{"compound": "Li2MnTeO6", "space_group": "C2", "system": "neutral V_O defect (site 2 of 3), supercell size: 30 atoms", "method": "DD-PBE0", "calculated widest gap near the Fermi level [eV]": 2.370, "calculated gap between filled and empty levels [eV]": 2.370, "net spin moment of the cell [μB]": 9, "largest spin moment on one atom [μB]": 2.724}
{"compound": "HfSnS4", "space_group": "Imma", "method": "optB88-vdW", "calculated widest gap near the Fermi level [eV]": 0.339, "calculated gap between filled and empty levels [eV]": 0.339}
{"compound": "rock-salt lead selenide", "space_group": "Fm-3m", "system": "Mg_Pb defect, sublattice concentration 1/16", "observed": "undoped PbSe (cubic, Fm-3m): band gap = 0.28 eV (direct)", "method": "hybrid DFT (HSE06)", "calculated widest gap near the Fermi level [eV]": 0.761, "calculated gap between filled and empty levels [eV]": 0.761}
{"compound": "CdI2", "system": "sheet", "method": "HISS", "calculated widest gap near the Fermi level [eV]": 3.832, "calculated gap between filled and empty levels [eV]": 3.832}
{"compound": "CsLiCl2", "space_group": "P4/nmm", "method": "PBEsol+D3(BJ)", "calculated widest gap near the Fermi level [eV]": 5.157, "calculated gap between filled and empty levels [eV]": 5.157}
{"compound": "In3Ga5Se4S4", "space_group": "P1", "method": "DFT (LDA)", "calculated widest gap near the Fermi level [eV]": 0.766, "calculated gap between filled and empty levels [eV]": 0.766}
{"compound": "Ta3V3O13", "space_group": "Cm", "system": "S_O defect (site 12 of 13), sublattice concentration 1/26", "method": "hybrid DFT (HSE06)", "remark": "doubtful: the cells may differ in a second way, such as a distortion that only some of them made, so their differences needn't come from the stated change", "calculated widest gap near the Fermi level [eV]": 2.229, "calculated gap between filled and empty levels [eV]": 2.229}
{"compound": "orthorhombic magnesium silicon nitride", "space_group": "Pna21", "system": "Te_Si defect, sublattice concentration 1/8", "observed": "undoped MgSiN2 (wurtzite-type superstructure, orthorhombic, Pna21): band gap = 5.6 eV (powder, X-ray absorption and emission spectroscopy)", "method": "DD-RSH-CAM", "calculated widest gap near the Fermi level [eV]": 3.713, "calculated gap between filled and empty levels [eV]": 3.713}
{"compound": "GeS2", "space_group": "Fdd2", "system": "Si substituting for S (site 2 of 3), 1 in 24", "observed": "undoped GeS2 (phase not stated): band gap = 3.4 eV", "method": "hybrid DFT (HSE06)", "calculated widest gap near the Fermi level [eV]": 2.695, "calculated gap between filled and empty levels [eV]": 2.695}
{"compound": "WZ gallium arsenide", "system": "In_Ga defect, sublattice concentration 1/18", "observed": "undoped GaAs (F-43m): band gap = 1.42 eV (298 K, direct)", "method": "hybrid DFT (HSE06)", "calculated widest gap near the Fermi level [eV]": 1.258, "calculated gap between filled and empty levels [eV]": 1.258}
{"compound": "SiSSe", "space_group": "Cmmm", "system": "Sn_Si defect, sublattice concentration 1/8", "method": "HSE06+D3(BJ)", "calculated widest gap near the Fermi level [eV]": 2.797, "calculated gap between filled and empty levels [eV]": 2.797}
{"compound": "MgZn2S2Te", "space_group": "Imm2", "system": "Ca_Mg defect, sublattice concentration 1/5", "method": "r²SCAN+SOC", "calculated widest gap near the Fermi level [eV]": 1.514, "calculated gap between filled and empty levels [eV]": 1.514}
{"compound": "α-PbO2-type tin dioxide", "space_group": "Pbcn", "observed": "SnO2 (Pbcn): band gap = 3.74 eV (film, optical transmission)", "method": "DFT (LDA)", "calculated widest gap near the Fermi level [eV]": 1.357, "calculated gap between filled and empty levels [eV]": 1.357}
{"compound": "Ba3Ti2PbO9", "space_group": "Amm2", "system": "neutral Pb_Ba defect (site 1 of 2), supercell size: 30 atoms", "method": "hybrid DFT (HSE06)", "calculated widest gap near the Fermi level [eV]": 1.948, "calculated gap between filled and empty levels [eV]": 1.948}
{"compound": "MgScNO", "space_group": "P4/mmm", "system": "Hf_Sc defect, sublattice concentration 1/8", "method": "SCAN", "calculated widest gap near the Fermi level [eV]": 1.249, "calculated gap between filled and empty levels [eV]": 0.000}
{"compound": "Pb5S2Se2Te", "space_group": "Cm", "system": "neutral Li interstitial, 30-atom cell", "method": "DFT (r2SCAN)", "calculated widest gap near the Fermi level [eV]": 0.770, "calculated gap between filled and empty levels [eV]": 0.000}
{"compound": "Hf2SnSe6", "system": "two-dimensional (2D) nanosheet", "method": "HSEsol", "calculated widest gap near the Fermi level [eV]": 0.881, "calculated gap between filled and empty levels [eV]": 0.881}
{"compound": "HfZrSn2O8", "space_group": "Pm", "system": "neutral Zr_Sn defect (site 1 of 2), supercell size: 24 atoms", "method": "HSE06@PBE", "calculated widest gap near the Fermi level [eV]": 4.914, "calculated gap between filled and empty levels [eV]": 4.914}
{"compound": "KTaO3", "space_group": "R-3", "system": "neutral K vacancy, 40-atom cell", "observed": "undoped KTaO3 (perovskite, Pm-3m): band gap = 3.6 eV", "method": "hybrid DFT (HSE06)", "calculated widest gap near the Fermi level [eV]": 5.687, "calculated gap between filled and empty levels [eV]": 0.158, "net spin moment of the cell [μB]": 1, "largest spin moment on one atom [μB]": 0.146}
{"compound": "Lu2O3 (lutetium oxide)", "space_group": "R-3c", "observed": "Lu2O3 (Ia-3): band gap = 5.5 eV (optical edge)", "method": "hybrid DFT (HSE06)", "calculated widest gap near the Fermi level [eV]": 5.862, "calculated gap between filled and empty levels [eV]": 5.862}
{"compound": "HfTiSSe3", "system": "two-dimensional (2D) nanosheet", "method": "hybrid DFT (HSE06)", "calculated widest gap near the Fermi level [eV]": 0.705, "calculated gap between filled and empty levels [eV]": 0.705}
{"compound": "CaI2 (calcium iodide)", "system": "two-dimensional (2D) nanosheet", "method": "hybrid DFT (HSE06)", "calculated widest gap near the Fermi level [eV]": 5.084, "calculated gap between filled and empty levels [eV]": 5.084}
{"compound": "CdI2-type silicon disulfide", "method": "DFT (r2SCAN)", "calculated widest gap near the Fermi level [eV]": 1.730, "calculated gap between filled and empty levels [eV]": 1.730}
{"compound": "RbAgSiF6", "space_group": "P312", "system": "neutral He_i defect, supercell size: 27 atoms", "method": "HSEsol", "calculated widest gap near the Fermi level [eV]": 5.394, "calculated gap between filled and empty levels [eV]": 5.394}
{"compound": "post-perovskite magnesium metagermanate", "system": "Si_O defect (4-fold site), sublattice concentration 1/30", "observed": "undoped MgGeO3 (Pbca): optical gap = 5.68 eV (polycrystal, 295 K, diffuse reflectance)", "method": "DFT-PBEsol", "remark": "doubtful", "calculated widest gap near the Fermi level [eV]": 1.277}
{"compound": "RbKNaSb", "space_group": "F-43m", "method": "r²SCAN0", "calculated widest gap near the Fermi level [eV]": 2.348, "calculated gap between filled and empty levels [eV]": 2.348}
{"compound": "Ga3AlP2As2", "space_group": "P-4m2", "system": "Sn_As defect, sublattice concentration 1/8", "method": "DFT (LDA)", "calculated widest gap near the Fermi level [eV]": 0.350, "calculated gap between filled and empty levels [eV]": 0.000}
{"compound": "In4GaAl3P8", "space_group": "Cm", "method": "hybrid DFT (HSE06)", "calculated widest gap near the Fermi level [eV]": 2.040, "calculated gap between filled and empty levels [eV]": 2.040}
{"compound": "La3AgSnS7", "space_group": "P63", "system": "I_S defect (site 3 of 3), sublattice concentration 1/28", "method": "DD-PBE0", "calculated widest gap near the Fermi level [eV]": 1.809, "calculated gap between filled and empty levels [eV]": 0.731, "net spin moment of the cell [μB]": 1, "largest spin moment on one atom [μB]": 0.182}
{"compound": "Ca2SnO4 (calcium orthostannate)", "space_group": "Pbam", "observed": "band gap = 5.05 eV", "method": "hybrid DFT (HSE06)", "calculated widest gap near the Fermi level [eV]": 4.505, "calculated gap between filled and empty levels [eV]": 4.505}
{"compound": "rhodochrosite (manganese carbonate)", "space_group": "R-3c", "system": "neutral V_Mn defect, supercell size: 40 atoms", "method": "hybrid DFT (HSE06)", "calculated widest gap near the Fermi level [eV]": 3.079, "calculated gap between filled and empty levels [eV]": 0.023, "net spin moment of the cell [μB]": 3, "largest spin moment on one atom [μB]": 4.611}
{"compound": "ZnTe (zinc telluride)", "space_group": "F-43m", "system": "Ge_Te defect, sublattice concentration 1/16", "observed": "undoped ZnTe (F-43m): band gap = 2.26 eV", "method": "PBEsol+D3(BJ)", "remark": "doubtful: the moment doesn't fit the electron count, so bands are partly filled on this k-mesh", "calculated widest gap near the Fermi level [eV]": 0.909, "calculated gap between filled and empty levels [eV]": 0.000}